Sr2TiNbO6 (space group P4/mmm) / BLYP / V/N: 13.3 A^3/atom
Ga2AlSb3 (space group Imm2) / PET-OMat-S (machine-learned potential) / V/N: 30.1 A^3/atom
Y2LuScO6 (space group P3m1), P3m1 ordering, 10% unlike pairs / SevenNet-l3i5 (machine-learned potential) / V/N: 13.0 A^3/atom
19H-silicon carbide / Tersoff (force field) / V/N: 9.8 A^3/atom [experiment: volume = 10.34 Å³/atom (diffraction)]
TaW3Se8 (space group Pmm2), (010)-plane biaxial strain: +3% / PBE+D3(BJ) / V/N: 21.2 A^3/atom
Ni2CuAl3 (space group P4mm) / PBEsol / V/N: 12.4 A^3/atom
CaCuHfO4 (space group I4mm) / SevenNet-l3i5 (machine-learned potential) / V/N: 11.8 A^3/atom
NiAs2 (nickel diarsenide) (space group Fm-3m), under uniaxial strain of +0.5% in the [110] direction / PBEsol / V/N: 16.1 A^3/atom [experiment: unstrained NiAs2 (Pnnm): volume = 16.29 Å³/atom (diffraction)]
VRuSi (space group F-43m) / PET-OMat-S (machine-learned potential) / V/N: 15.5 A^3/atom
Ga3Al3As5Sb (space group P3m1), (0001)-plane biaxial strain: +2% / GFN1-xTB (tight binding) / V/N: 24.3 A^3/atom
NaVNbO4 (space group C2) / PBE+U / V/N: 13.0 A^3/atom
MgSn3O4 (space group P4mm) / rev-vdW-DF2 / V/N: 17.9 A^3/atom
AuCu3Sn4 (space group C2/m), -0.75% biaxial strain in the (001) plane / PBEsol / V/N: 19.2 A^3/atom
TiV2 (space group Fd-3m), under uniaxial strain of -0.75% in the [111] direction / PBEsol / V/N: 14.4 A^3/atom
MnZrO3 (space group R3c) / PBEsol (remark: not the ground state) / V/N: 12.0 A^3/atom
Cd2SeTe (space group P4/mmm) / MACE-MPA-0 (machine-learned potential) / V/N: 26.4 A^3/atom
Li2In3Sn2Pb (space group Pmmm) / PW91 / V/N: 25.6 A^3/atom
PtPdSi2 (space group P2_1/m) / PBEsol / V/N: 14.7 A^3/atom
Ba3ZrTi2Se9 (space group P4mm) / SevenNet-0 (machine-learned potential) / V/N: 28.0 A^3/atom
Hg4ZnS5 (space group R3m), (10-10)-plane biaxial strain: -0.8% / PBE+D3 / V/N: 24.6 A^3/atom
SnSi5C6 (space group P3m1) / PET-OMAD-S+D3(BJ) (machine-learned potential) / V/N: 11.0 A^3/atom
W4Mo (space group I4/mmm) / EAM (force field) / V/N: 15.9 A^3/atom
CdZnGe4O10 (space group Amm2) / PBEsol / V/N: 11.3 A^3/atom
BiS3 (space group R3m) / PET-OMAD-S (machine-learned potential) / V/N: 25.0 A^3/atom